Compound, Space group, Case, measured, Functional, Remark, EA [eV]
1T-SnSSe, -, "free-standing 2D crystal, 1 layer", -, DFT-LDA, doubtful, 5.3
(11-20) GaAlNP surface, No. 160, 5.3 Å film, -, HSEsol, -, 4.4
ordered GaTe0.5Se0.5, No. 160, "free-standing 2D crystal, 1 layer", -, r2SCAN meta-GGA, doubtful, 3.6
(11-20) ordered Mg0.5Cd0.5Se surface, No. 160, 6.4 Å film, -, DFT (PBEsol), -, 3.9
(100) theta-Al2O3 surface, -, 22.9 Å film, Al2O3 (phase not stated): electron affinity = 1.92 eV, DFT (PBEsol), -, 2.5
Al2GaP2As, P3m1, "(11-20) surface, 7.8 Å film", -, SCAN, -, 4.2
Al3P2As, Pmn21, "(100) surface, 7.9 Å film", -, DFT-LDA, -, 4.5
(100) SnSi2Ge3 surface, No. 119, "4.0 Å film, hydrogen-capped", -, optB86b-vdW, -, 3.4
(11-20) Ga2AlAs3 surface, No. 156, 6.0 Å film, -, PBE+D3, -, 4.9
α-GeSe, No. 62, "free-standing 2D crystal, 1 layer", GeSe (Pnma): electron affinity = 4.27 eV (ionisation energy less the band gap), r²SCAN+rVV10, doubtful: it relaxed to a cell whose proportions differ from the given one's by over 8%, 3.3
1T-HfSe2, -, "free-standing 2D crystal, 2 layers", -, DFT (PBE), -, 5.0
(001) monoclinic Ag2CO3 surface, -, 14.8 Å film, -, HSE06@PBE, -, 5.3
(100) Ga4AlPAs4 surface, No. 44, 8.0 Å film, -, PBEsol+D3, "doubtful: the k-points may have missed a band edge, or a crossing of bands", 4.0
Rb2PdC2, P-3m1, "(11-20) surface, 10.7 Å film", -, revPBE, -, 1.2
(10-10) hexagonal GaP surface, -, 6.7 Å film, "GaP (cubic, F-43m): electron affinity = 4 eV", HSE06@PBE, -, 3.5
InGaSe2, P3m1, "sheet, 1 layer", -, DFT-LDA, doubtful, 4.3
Ge3C, -, "(11-20) film, about 7 Å thick, with Sn for the outermost Ge", -, DFT (PBEsol), -, 4.2
(100) Sc5AlN6 surface, No. 12, 13.4 Å film, -, DFT-LDA, -, 3.7
(110) half-Heusler TiNiSi surface, -, 9.9 Å film, -, r2SCAN meta-GGA, -, 4.1
PtGeO3, Cc, "(010) surface, 5.9 Å film", -, r2SCAN meta-GGA, -, 5.5
(110) chalcopyrite CuInTe2 surface, -, 8.7 Å film, -, DFT (PBEsol), -, 3.9
(100) rutile HfO2 surface, -, 7.3 Å film, HfO2 (phase not stated): electron affinity = 2.5 eV, DFT (PBEsol), -, 3.9
ScGe2SbSe5, P3m1, "sheet, 1 layer", -, rev-vdW-DF2, doubtful, 4.3
(110) chalcopyrite NaPN2 surface, -, 10.5 Å film, -, DFT-LDA, -, 2.6
orthorhombic tridymite (SiO2), No. 20, "(110) facet, 4.4 Å film", "SiO2 (amorphous): electron affinity = 0.9 eV (300 K, approximate)", DFT (PBE), -, 2.9
(110) Ta2O5 surface, No. 65, 7.4 Å film, Ta2O5 (phase not stated): electron affinity = 3.3 eV, DFT (PBEsol), -, 4.0
alpha-MoTe2, -, "free-standing 2D crystal, 3 layers", "MoTe2 (P63/mmc): electron affinity = 4.14 eV (film, 5.6 nm, UPS valence edge combined with the Tauc gap)", DFT-LDA, -, 4.2
(11-20) RbYS2 surface, No. 166, 8.2 Å film, -, DFT (PBEsol), -, 2.1
(110) ordered Ge0.875Si0.125 surface, No. 12, "13.0 Å film, hydrogen-capped", -, r2SCAN meta-GGA, -, 3.7
InP, -, "(110) film, about 8 Å thick, with Sb for the outermost P", -, PBE+D3, -, 3.7
AlTaO4, -, "(001) thin film, about 10 Å thick", -, HSEsol, -, 3.5
MoSeTe, P-3m1, "sheet, 1 layer", -, HSE06@PBE, doubtful, 3.8